Computed values

[optB88-vdW] NiAs-type BiNi, +2% axial strain in the [0001] direction: DOS within ~0.2 eV of E_F = 0.655 states/eV per atom, average Fermi velocity = 6.152 10⁵ m/s, strain energy = 1.453 meV/atom, uniaxial stress (tension positive) = 1.165 GPa
[GGA-PBE] CuLi₃B₄C₄ (P2/m), +3% uniaxial deformation along [001], cell otherwise fixed: calculated minimum direct band gap = 0.426 eV
[GGA-PBE] TiO (P4₂/mmc), at 10 gigapascals (remark: doubtful): DOS within ~0.2 eV of E_F = 0.594 states/eV per atom
[PET-OMat-S (machine-learned potential)] ordered Zr₀.₅Ti₀.₅TaSi₂ (Pmmm), at 6 gigapascals: mean atomic volume = 15.5 Å3/atom
[GGA-PBE] Hg5S2Se2Te (C222): E_rel (reference: Imm2 ordering, 29% unlike pairs) = 0.103 meV/atom
[SevenNet-l3i5 (machine-learned potential)] As2GaAlN4 (P3m1) (remark: doubtful: it relaxed to a cell whose proportions differ from the given one's by over 8%): mean atomic volume = 13.2 Å3/atom
[GW (G0W0@PBE)] GeSi₂ (I4̄m2), +2% uniaxial deformation along [001], cell otherwise fixed: calculated minimum direct band gap = 1.201 eV
[GW (G0W0@LDA)] cubic ZrCaO₃: calculated minimum direct band gap = 5.591 eV
[MACE-MPA-0 (machine-learned potential)] PtMn (P4/mmm) (remark: doubtful: it relaxed to a cell whose proportions differ from the given one's by over 8%): mean atomic volume = 15.0 Å3/atom [measured: volume 14.66 Å³/atom (diffraction)]
[r²SCAN+D3(BJ)-ATM] NbNaCl₆, sheet, biaxial in-plane strain ε = -1.5%: electron affinity (EA) = 5.35 eV
[MACE-MPA-0 (machine-learned potential)] NbTiSi₄ (Amm2), (001) plane strained biaxially by -4.5%: mean atomic volume = 13.9 Å3/atom
[PET-OMat-S (machine-learned potential)] RbPbF3 (Pm-3m), at 2 GPa: mean atomic volume = 22.0 Å3/atom
[r²SCAN] V3CN2 (C2/m): formation energy from the elements = -0.98 eV per atom
[r²SCAN] Ta₂O₅ (I4/mmm): mean atomic volume = 18.9 Å3/atom [measured: Ta2O5 (Pmmm): volume 12.73 Å³/atom (diffraction)]
[GGA-PBEsol] MoHfN₂ (Pmmn), lattice parameters set to HfZrN₂ values: mean NN distance = 2.233 Å, average distance from the Mo site to its 6 nearest neighbors = 2.228 Å
[HSE] WS₂, sheet, biaxial in-plane strain ε = +2%: calculated energy gap = 1.81 eV
[PET-OMAD-S+D3(BJ) (machine-learned potential)] VNaSeS (P6̄m2) (remark: without LO-TO splitting): highest-frequency Γ mode without LO–TO splitting = 447 1/cm
[HSE03] CdI2-type MgI₂, (0001) plane strained biaxially by +1.6%: calculated minimum direct band gap = 4.252 eV
[HSEsol] cubic perovskite CsCaCl3 (Pm-3m), -3% biaxial strain in the (110) plane: calculated minimum direct band gap = 6.694 eV
[PET-OMat-S (machine-learned potential)] NiCo₂VSi₂ (P2₁/m), +1% axial strain in the [001] direction: mean atomic volume = 11.6 Å3/atom
[GGA-PBEsol] L10 NiCo (P4/mmm): bulk modulus B_0 = 236 GPa
[r²SCAN] Sc2Fe17C3 (R-3m): DOS within ~0.4 eV of E_F = 0.576 states/eV per atom, spin polarisation near the Fermi level = -6.27 %, highest spin moment of any atom = 2.794 Bohr magnetons
[DFT-LDA] Al₂GaAs₂P (P3m1): mean atomic volume = 21.5 Å3/atom
[DFT-LDA] α-quartz SiO₂: mean atomic volume = 11.5 Å3/atom [measured: volume 12.58 Å³/atom (diffraction)]